Computed values

We ran HSE06 on InGaN2 in P-4m2 (under -0.5% of biaxial strain in the (001) plane (on the ordered crystal's own axes)) and found that its theoretical maximum bandgap in the neighbourhood of the Fermi energy is 1.406 eV and its theoretical highest occupied to lowest unoccupied eigenvalue gap is 1.406 eV. In experiments on In0.5Ga0.5N (alloy, wurtzite, P63mc), the band gap is 1.75 eV (film, 295 K, optical absorption).
We ran r2SCAN on Cd12S10TeSe in #1 and found that its avg. distance from Te to its 4 NNs is 2.774 angstrom.
When a (001)-oriented surface of IrCoGeSi in #4 (9.6 Å film) is calculated with PBE, the density of states N(E) averaged over approximately E_F ± 0.2 eV is 0.757 states/eV per atom.
We ran r2SCAN on a (110) film of WGeSi (about 14 Å thick, with Pt for the outermost Ge) and found that its work function is 5.01 eV.
We ran PBE+D3(BJ) on a nanosheet of α-SnO (2 layers) and found that its CBM depth below vacuum is 3.48 eV. Measurements on SnO (P4/nmm) find an electron affinity of 3.8 eV (printed film about 4 nm thick, UPS).
When a (010)-oriented surface of zuktamrurite (FeP2) (16.9 Å film) is calculated with HSEsol (remark: doubtful), the CBM depth below vacuum is 4.89 eV.
We ran PET-MAD-S 1.6 (machine-learned potential) on a (010)-oriented surface of Nb2W3 in #69 (6.8 Å film) and found that its surface energy is 2.99 J/m^2.
We ran HSE06 on the (100) surface of PbCdS2 in Pmn21 (7.7 Å film) and found that its IP is 5.69 eV.
We ran PBEsol on a (110)-oriented surface of BN in #216 (7.6 Å film) and found that its surface energy is 3.19 J/m^2.
We ran PBE on the (110) surface of Co2PtAl in Pmmm (4.3 Å film) (remark: doubtful: it includes the strain energy of another functional's geometry) and found that its surface energy is 1.63 J/m^2.
We ran LDA on a (10-10)-oriented surface of B4 ZnO (11.2 Å film) and found that its CBM depth below vacuum is 5.32 eV. As measured, it has an electron affinity of 4.6 eV ((10-10) face).
We ran AM05 on a (11-20)-oriented surface of Ca2PI in #166 (8.6 Å film) (remark: doubtful: it includes the strain energy of another functional's geometry) and found that its surface energy is 0.74 J/m^2.
We ran PBE+D4 on a (101)-oriented surface of rutile-type SiO2 (11.3 Å film) (remark: doubtful: it includes the strain energy of another functional's geometry) and found that its surface energy is 2.37 J/m^2. When SiO2 (amorphous) is measured, the mean surface energy is 0.259 J/m² (296 K, surface in air, HF solution calorimetry).
We ran PBE on VMoCo3Ni in #5 (remark: doubtful) and found that its magnetic moment is 0.28 μB/atom.
We ran r²SCAN+rVV10 on a neutral S interstitial in Sr4Se3S in Pm-3m (32-atom cell, from the pure elements) (remark: doubtful: it includes the strain energy of another functional's geometry) and found that its energy of formation is 0.80 eV.
When a (11-20)-oriented surface of Mg2ZnO3 in #164 (9.0 Å film) is calculated with r2SCAN, the CBM depth below vacuum is 2.95 eV.